PBEsol gives RuIr (No. 187) a resistivity ρ at 300 K of 8 μΩ cm. r2SCAN gives LaTi2Mn3 (No. 123) (remark: doubtful; without LO-TO splitting) a highest Γ-point phonon frequency of 227 cm⁻¹. HSE06 predicts that Be2Si2P3Sb (No. 5) has a formation enthalpy of -0.3 eV per atom. MEAM (force field) predicts that L12 PtNi3 (No. 221) ((110)-plane biaxial strain: -1%) has a wavenumber of the lowest-lying optical phonon at the Brillouin zone centre (negative if imaginary) of 161.1 cm⁻¹. OFR2 gives Ni2AuCd (No. 123) a V/N of 14 Å³ per atom. PBEsol predicts that zinc-blende indium(III) phosphide has a V/N of 25 Å³ per atom. When InP (F-43m) is measured, the volume is 25.03 Å³/atom (diffraction). LDA gives OsAu5 (No. 65) (remark: doubtful: it includes the strain energy of another functional's geometry) a formation enthalpy of 0.4 eV per atom. PBEsol predicts that SrGeCl (R-3m) has an incompressibility of 18 GPa. r2SCAN predicts that CaLaNi2Si4 (No. 38) ((100)-plane biaxial strain: +3%) (remark: without LO-TO splitting) has a highest Γ-point phonon frequency of 381 cm⁻¹. HSE06 gives Hf2TaN2 (No. 160) (remark: doubtful: it includes the strain energy of another functional's geometry) a formation enthalpy of -1.2 eV per atom. r2SCAN predicts that Ti3PtN (No. 221) has an average DOS within approximately ±0.2 eV of the Fermi level of 0.584 states/eV per atom. HSE06 predicts that Fr2CuAgS4 (Amm2) has a maximum zone-centre vibrational frequency of the computational cell of 398.6 cm⁻¹. B1WC predicts that ZnGaAlS2O2 (No. 5) ((001)-plane biaxial strain: -1%) has a V/N of 16 Å³ per atom. r2SCAN gives Ga3AlPAs3 (No. 25) a static dielectric constant κ of 12. r2SCAN gives CaAlAs (No. 139) a theoretical bandgap energy of 0.0 eV. MACE-MPA-0 (machine-learned potential) predicts that Ti4MoPd (No. 123) (remark: without LO-TO splitting) has a highest Γ-point phonon frequency of 273 cm⁻¹. HSE06 predicts that CaPdGe (No. 194) (remark: doubtful: it includes the strain energy of another functional's geometry) has a formation enthalpy of -0.8 eV per atom. PET-OMat-S (machine-learned potential) predicts that Ruddlesden-Popper barium orthostannate (No. 139) ((001)-plane biaxial strain: +0.8%) has a V/N of 17 Å³ per atom. When unstrained Ba2SnO4 (I4/mmm) is measured, the volume is 16.17 Å³/atom (diffraction). SevenNet-l3i5 (machine-learned potential) gives Ca3AlN (No. 221) a formation enthalpy of -0.5 eV per atom. SevenNet-0 (machine-learned potential) predicts that TiNbAu (No. 129) has a formation enthalpy of -0.3 eV per atom. PBEsol gives HfGeO4 (I41/a) (-1.2% biaxial strain in the (001) plane) a static dielectric constant κ of 18. HSE06 predicts that InZn2 (No. 166) has a V/N of 21 Å³ per atom. r2SCAN+D3(BJ)-ATM predicts that MoPt2-type WPt2 (+3% biaxial (001) strain at constant perpendicular cell length) has an average DOS within approximately ±0.2 eV of the Fermi level of 0.563 states/eV per atom, a Fermi velocity averaged over the Fermi surface of 5.501 10⁵ m/s, an elastic strain energy of 58.78 meV atom⁻¹ and a half-trace of the in-plane stress tensor (compression negative) of 19.15 GPa. rVV10 predicts that HfSn2S5Se (No. 8) has a formation enthalpy of -0.8 eV per atom.